Simulation summary

## intermetallic Fe4CoNi15 in P4/mmm
r2SCAN meta-GGA results
volume: 10.8 Å³/atom

## ordered TaSe0.25S2.75 in Pm, (010)-plane biaxial strain: +1%
r2SCAN+D3(BJ) results
volume: 19.2 Å³/atom

## In2AlSbAs2 in P-3m1
BEEF-vdW results
volume: 24.3 Å³/atom

## WS2 (tungsten(IV) sulfide) in P-6m2, at 1.5 gigapascals
r2SCAN+D3(BJ) results
volume: 18.9 Å³/atom
measured: WS2 (R3m) at ambient pressure: volume = 17.74 Å³/atom (diffraction)

## K4TlInCl6 (potassium thallium indium chloride) in C2/m
r2SCAN meta-GGA results
volume: 31.8 Å³/atom

## Y8P4TeSe3 in Imm2
GGA-PBEsol results
volume: 23.4 Å³/atom

## Sr2Si3 (strontium silicide) in Cmcm
GGA-PBEsol results
volume: 23.9 Å³/atom

## wurtsalt ZnZrN2 in P3m1
PET-MAD-S 1.6 (machine-learned potential) results
volume: 12.2 Å³/atom

## V2AgO6 (vanadium silver oxide) in P-1, at 6 gigapascals
GGA-PBEsol results
volume: 10.8 Å³/atom

## Cu3VSe4 in Pmn21
r2SCAN meta-GGA results
volume: 20.8 Å³/atom

## FeS in P63/mmc
r2SCAN meta-GGA results
remark: doubtful: a missing or small moment may come from starting with too little spin, or none
volume: 12.4 Å³/atom
measured: FeS (P-62c): volume = 15.09 Å³/atom (diffraction)

## intermetallic TaPdNi2 in P4/mmm
GGA-PBEsol results
volume: 13.0 Å³/atom

## MgCu2GeTe4 in Fmm2
r2SCAN meta-GGA results
volume: 28.4 Å³/atom

## Cu2Ge2SSe3 in Cmmm
GGA-PBEsol results
volume: 17.8 Å³/atom

## intermetallic NbRu5Al4 in P4/mmm
GGA-PBEsol results
volume: 13.7 Å³/atom

## Ni2CuSn4 in R-3m, +1% biaxial strain in the (0001) plane
r2SCAN meta-GGA results
volume: 18.9 Å³/atom

## ZrTi2SnS8 (zirconium titanium tin sulfide) in C2/m
GFN1-xTB (tight binding) results
volume: 19.2 Å³/atom

## Pb3Si13 (lead silicide) in R3m, at 6 gigapascals
CHGNet 0.3.0 (machine-learned potential) results
volume: 21.5 Å³/atom

## Sc2In3Ga2N7 (scandium indium gallium nitride) in I4mm, at 2 gigapascals
PET-OMat-S (machine-learned potential) results
volume: 11.7 Å³/atom

## intermetallic Ti3Ni4 in I4/mmm
GGA-PBEsol results
volume: 12.7 Å³/atom
measured: Ti3Ni4 (R-3): volume = 13.03 Å³/atom (293 K, diffraction)

## La2CoN3 (lanthanum cobalt nitride) in Immm
optB88-vdW results
volume: 15.0 Å³/atom

## Sc3UCo6Ge2 in P3m1, +1% biaxial strain in the (0001) plane
HSE06 hybrid DFT results
volume: 14.0 Å³/atom

## layered perovskite K2SrTa2O7, -1% axial strain in the [110] direction
GGA-PBEsol results
volume: 14.2 Å³/atom
measured: unstrained K2SrTa2O7 (I4/mmm): volume = 14.42 Å³/atom (diffraction)

## TaAs2 in C2/m
PET-OMAD-S (machine-learned potential) results
volume: 17.7 Å³/atom